Compound & Space group & Case & Method & Remark & Result & measured \\
\hline
delafossite PtCoO$_{2}$ & - & under biaxial strain of +4.5% in the (0001) plane & r2SCAN meta-GGA & - & free-carrier plasma energy averaged over all directions 4.653 eV; ω$_{p}$ (basal plane) 5.698 eV; intraband plasma energy for polarisation parallel to the c axis 0.114 eV; orientation-averaged ρλ product 23.38 10⁻¹⁶ Ω m²; ρ$_{0λ}$ within the basal plane 15.59 10⁻¹⁶ Ω m²; ρ × λ parallel to the c axis 40610 10⁻¹⁶ Ω m² & - \\
In2 Zn1 & No. 225 & - & r2SCAN meta-GGA & - & free-carrier plasma energy averaged over all directions 8.526 eV; orientation-averaged ρλ product 9.500 10⁻¹⁶ Ω m²; Poisson's ratio (Hill) 0.363; longitudinal acoustic velocity (polycrystalline average) 3.158 km/s; transverse wave speed c$_{T}$ in a polycrystalline solid 1.463 km/s; Debye temperature (elastic) 171.7 K & - \\
AlB2-type TiB$_{2}$ & - & - & r2SCAN meta-GGA & doubtful & free-carrier plasma energy averaged over all directions 3.683 eV; ω$_{p}$ (basal plane) 3.768 eV & - \\
Ag1 In1 & No. 156 & - & DFT (PBEsol) & - & free-carrier plasma energy averaged over all directions 8.082 eV; ω$_{p}$ (basal plane) 8.068 eV; intraband plasma energy for polarisation parallel to the c axis 8.111 eV; orientation-averaged ρλ product 9.349 10⁻¹⁶ Ω m²; ρ$_{0λ}$ within the basal plane 9.258 10⁻¹⁶ Ω m²; ρ × λ parallel to the c axis 9.539 10⁻¹⁶ Ω m² & - \\
B2 IrAl & - & - & r2SCAN meta-GGA & - & free-carrier plasma energy averaged over all directions 4.331 eV; orientation-averaged ρλ product 24.37 10⁻¹⁶ Ω m² & - \\
alpha-NbPd$_{3}$ & - & under +2.4% shear between [001] and [110] & r2SCAN meta-GGA & doubtful: the differences between the cells may be largely numerical noise or rounding & free-carrier plasma energy averaged over all directions 4.472 eV; orientation-averaged ρλ product 13.74 10⁻¹⁶ Ω m² & - \\
B2 RhY & - & - & revPBE & - & free-carrier plasma energy averaged over all directions 4.404 eV; orientation-averaged ρλ product 14.38 10⁻¹⁶ Ω m² & - \\
B32 LiGa & - & - & r2SCAN meta-GGA & - & free-carrier plasma energy averaged over all directions 1.990 eV; orientation-averaged ρλ product 77.42 10⁻¹⁶ Ω m² & - \\
Cu1 Nb1 & No. 194 & - & DFT (PBEsol) & - & free-carrier plasma energy averaged over all directions 2.888 eV; ω$_{p}$ (basal plane) 2.977 eV; intraband plasma energy for polarisation parallel to the c axis 2.700 eV; orientation-averaged ρλ product 23.06 10⁻¹⁶ Ω m²; ρ$_{0λ}$ within the basal plane 22.23 10⁻¹⁶ Ω m²; ρ × λ parallel to the c axis 24.91 10⁻¹⁶ Ω m² & - \\
Ag2 Au1 Sn1 & No. 156 & - & DFT (PBEsol) & - & free-carrier plasma energy averaged over all directions 8.232 eV; ω$_{p}$ (basal plane) 8.587 eV; intraband plasma energy for polarisation parallel to the c axis 7.471 eV; orientation-averaged ρλ product 9.354 10⁻¹⁶ Ω m²; ρ$_{0λ}$ within the basal plane 8.455 10⁻¹⁶ Ω m²; ρ × λ parallel to the c axis 11.88 10⁻¹⁶ Ω m² & - \\
TaMoCS & P3m1 & - & DFT (PBEsol) & doubtful & free-carrier plasma energy averaged over all directions 5.301 eV; ω$_{p}$ (basal plane) 5.559 eV & - \\
L12 Ag$_{3}$Au & - & - & r2SCAN meta-GGA & - & free-carrier plasma energy averaged over all directions 8.484 eV; orientation-averaged ρλ product 9.735 10⁻¹⁶ Ω m² & - \\
rock-salt TaC & No. 225 & - & DFT (PBEsol) & - & free-carrier plasma energy averaged over all directions 8.293 eV; orientation-averaged ρλ product 6.962 10⁻¹⁶ Ω m² & plasma energy 7.9 eV (fit to optical phase data) \\
Cu1 La1 Si1 & No. 194 & - & r2SCAN meta-GGA & - & free-carrier plasma energy averaged over all directions 2.306 eV; ω$_{p}$ (basal plane) 2.650 eV; intraband plasma energy for polarisation parallel to the c axis 1.379 eV; orientation-averaged ρλ product 41.75 10⁻¹⁶ Ω m²; ρ$_{0λ}$ within the basal plane 33.54 10⁻¹⁶ Ω m²; ρ × λ parallel to the c axis 81.74 10⁻¹⁶ Ω m² & - \\
OsO2 & P42/mnm & - & DFT (PBEsol) & - & free-carrier plasma energy averaged over all directions 3.445 eV; ω$_{p}$ (basal plane) 3.496 eV; intraband plasma energy for polarisation parallel to the c axis 3.341 eV; orientation-averaged ρλ product 15.33 10⁻¹⁶ Ω m²; ρ$_{0λ}$ within the basal plane 14.90 10⁻¹⁶ Ω m²; ρ × λ parallel to the c axis 16.26 10⁻¹⁶ Ω m² & - \\
Os1 Ti1 & No. 221 & keeping the HfOs lattice & DFT (PBEsol) & - & free-carrier plasma energy averaged over all directions 3.597 eV; orientation-averaged ρλ product 25.69 10⁻¹⁶ Ω m²; Poisson's ratio (Hill) 0.217; longitudinal acoustic velocity (polycrystalline average) 4.523 km/s; transverse wave speed c$_{T}$ in a polycrystalline solid 2.717 km/s; Debye temperature (elastic) 349.6 K & - \\
Mg1 Rh1 & No. 221 & keeping the RhAl lattice & DFT (PBEsol) & - & free-carrier plasma energy averaged over all directions 7.647 eV; orientation-averaged ρλ product 7.146 10⁻¹⁶ Ω m² & - \\
C2 Ta1 Ti1 & No. 123 & 1/1 superlattice & DFT (PBEsol) & - & free-carrier plasma energy averaged over all directions 6.268 eV; ω$_{p}$ (basal plane) 6.274 eV; intraband plasma energy for polarisation parallel to the c axis 6.256 eV; orientation-averaged ρλ product 9.368 10⁻¹⁶ Ω m²; ρ$_{0λ}$ within the basal plane 9.338 10⁻¹⁶ Ω m²; ρ × λ parallel to the c axis 9.429 10⁻¹⁶ Ω m² & - \\
fcc Ca & Fm-3m & +1% biaxial strain in the (111) plane & DFT (PBE) & doubtful & free-carrier plasma energy averaged over all directions 4.547 eV; ω$_{p}$ (basal plane) 4.683 eV & - \\
N3 Ti1 Zr2 & No. 164 & - & r2SCAN meta-GGA & doubtful & free-carrier plasma energy averaged over all directions 6.980 eV; ω$_{p}$ (basal plane) 6.826 eV & - \\
Cd1 In2 & No. 225 & - & r2SCAN meta-GGA & - & free-carrier plasma energy averaged over all directions 7.984 eV; orientation-averaged ρλ product 10.23 10⁻¹⁶ Ω m²; Poisson's ratio (Hill) 0.429; longitudinal acoustic velocity (polycrystalline average) 2.657 km/s; transverse wave speed c$_{T}$ in a polycrystalline solid 0.939 km/s; Debye temperature (elastic) 105.8 K & - \\